Calculated properties

* orthorhombic PtGeSe (Pca2_1): r2SCAN volume 19 Å³ per atom; vs experiment: volume = 18.24 Å³/atom (diffraction)
* hexagonal Tb3CuGeO7 (P6_3): r2SCANh volume 12 Å³ per atom
* SnWO4 (P21/c): r2SCAN formation energy -2.0 eV per atom; vs experiment: SnWO4 (phase not stated): formation enthalpy = -1163 kJ/mol (298 K)
* tetragonal TbPd2P2 (I4/mmm): r2SCAN formation energy -1.0 eV per atom
* Lu2IrSi3 (P6/mmm): r2SCAN+rVV10 magnetic moment 0.0 μB per atom
* tetragonal Ca3Pd2H7 (I4/mmm): r2SCAN+rVV10 magnetic moment 0.0 μB per atom
* tetragonal Ca3ZnN4 (P4/mmm): r2SCAN volume 15 Å³ per atom
* TiGePo (P4/nmm): r2SCAN density 7.82 g/cm³, cohesive energy 4.05 eV/atom, states at Fermi level 0.32 per eV per atom